Calculated properties

Formula & Symmetry & System & Method & Result & lab value \\
\hline
intermetallic ReRu2 & No. 194 & - & LDA & atomic volume 13.4 A^3/atom & - \\
chalcopyrite ZnGeAs2 & I-42d & -1% uniaxial strain along [100] & HSE06 & c lattice constant 11.25 Å; D_calc 5.265 g/cm³; mean nearest-neighbour distance 2.446 Å; minimum first-shell coordination distance d_min of Zn 2.464 Å; distance from Zn to its farthest first-shell neighbor 2.465 Å; ⟨ε_⊥⟩ 0.313 % & unstrained ZnGeAs2 (I-42d): a = 5.67, c = 11.15 Å; unstrained ZnGeAs2 (chalcopyrite, I-42d): density = 5.32 g/cm³ \\